Computed values

PbSi5C3Ge3 (Pm) was studied in PET-OMat-S (machine-learned potential) (remark: without LO-TO splitting), where its top optical phonon equals 801 cm-1. Within PET-OMAD-S+D3(BJ) (machine-learned potential), Cd<sub>3</sub>Se<sub>2</sub>Te (Cmc2<sub>1</sub>) (-3.6% uniaxial strain along [100]) (remark: without LO-TO splitting) is found to have a top optical phonon of 204 cm-1. Within SevenNet-l3i5+D3(BJ) (machine-learned potential), NbTaLi<sub>2</sub>O<sub>6</sub> (R-3) (remark: without LO-TO splitting) is found to have a top optical phonon of 876 cm-1. BiBaLi (P-62m) (-1% uniaxial strain along [0001]) was studied in PBE+D3 (remark: without LO-TO splitting), where its top optical phonon equals 251 cm-1. Measurements on InSe (gamma (layered), R3m) find a highest zone-centre phonon of 227 cm⁻¹ (Raman). Within PET-MAD-S 1.6+D3(BJ) (machine-learned potential), monoclinic indium monoselenide (C2/m) (remark: without LO-TO splitting) is found to have a top optical phonon of 227 cm-1. Within PET-OMat-S (machine-learned potential), TiFe<sub>2</sub>BaO<sub>6</sub> (R3) (remark: without LO-TO splitting) is found to have a top optical phonon of 657 cm-1. Experimentally, MoP (P-6m2) has a highest zone-centre phonon of 409 cm⁻¹ (single crystal, Raman at room temperature). hexagonal molybdenum phosphide was studied in vdW-DF-C09 (remark: without LO-TO splitting), where its top optical phonon equals 412 cm-1. GeSc<sub>2</sub>Te<sub>4</sub> (I-4m2) was studied in DFT (PBE) (remark: without LO-TO splitting), where its top optical phonon equals 211 cm-1. As measured, unstrained GeO2 (rutile, P42/mnm) has a highest zone-centre phonon of 870 cm⁻¹ (B2g Raman). rutile germanium dioxide (+6.75% shear strain between [100] and [001]) was studied in DFT (PBEsol) (remark: without LO-TO splitting), where its top optical phonon equals 823 cm-1. In experiments on SrTiO3 (cubic perovskite, Pm-3m), the highest zone-centre phonon is 546 cm⁻¹ (earlier experimental reports). SrTiO3 (R3m) was studied in DFT (PBE) (remark: without LO-TO splitting), where its top optical phonon equals 543 cm-1. Fe<sub>5</sub>Mn<sub>3</sub> (Im-3m) was studied in MEAM (force field) (remark: without LO-TO splitting), where its top optical phonon equals 269 cm-1. Within DFT (PBE), zinc metastannate (R3c) (remark: without LO-TO splitting) is found to have a top optical phonon of 641 cm-1.